| compound | symmetry | system | functional | average volume per atom [Å^3/atom] | experiment |
|---|---|---|---|---|---|
| Cd$_{5}$S$_{4}$Se | I4/m, tetragonal | [001] axis strained uniaxially by -1% | TM | 20.4 | - |
| alpha-AlF$_{3}$ | - | - | PBEsol | 11.2 | volume = 10.92 Å³/atom (diffraction) |
| Sn4N5 | C2/m | - | PBEsol | 13.7 | - |
| PbInI$_{3}$ | Cmcm, orthorhombic | - | AM05 | 40.0 | - |
| Ni$_{14}$CoMn | Amm2, orthorhombic | [010] axis strained uniaxially by -3.6% | PET-OMat-S (machine-learned potential) | 10.7 | - |
| CoCuLuP$_{2}$ | I$\bar{4}$m2, tetragonal | - | PBEsol | 13.5 | - |
| C7H5IO2 | P21 | at 4.5 GPa | r2SCAN+D3(BJ) | 9.7 | C7H5IO2 (P21) at ambient pressure: volume = 11.98 Å³/atom (153 K, diffraction) |
| Al$_{3}$InAs$_{4}$ | Pmm2, orthorhombic | - | HSE06 | 24.1 | - |
| ScAu4As2 | P42/mnm | - | PBEsol | 18.6 | - |
| AlIn$_{4}$N$_{5}$ | Cm, monoclinic | - | PBEsol | 14.3 | - |
| MgHf4TiNi6 | Imm2 | +0.5% biaxial strain in the (001) plane | CHGNet 0.3.0 (machine-learned potential) | 15.4 | - |
| Ag$_{2}$CaSrO$_{4}$ | C2/m, monoclinic | - | r²SCAN | 14.5 | - |
| Mn$_{3}$Ta$_{5}$ | P4/mmm, tetragonal | [001] axis strained uniaxially by +0.75% | r²SCAN | 15.2 | - |
| LiF$_{2}$H | R$\bar{3}$m, rhombohedral | - | rSCAN | 8.1 | - |
| CoRu$_{3}$WSi$_{5}$ | P4mm, tetragonal | (001) biaxial strain, ε = -1.2% | HSE12s | 11.9 | - |
| PbAl$_{2}$BaO$_{6}$ | R$\bar{3}$, rhombohedral | - | r²SCAN | 14.9 | - |